First-principles data

Experimentally, Ti2Ni (Fd-3m) has a volume of 14.94 Å³/atom (diffraction).
Task: estimate the DFT-r2SCAN result for the Ti-Ni compound Ti₂Ni (No. 227).
Answer: cell volume per atom 15 Å3/atom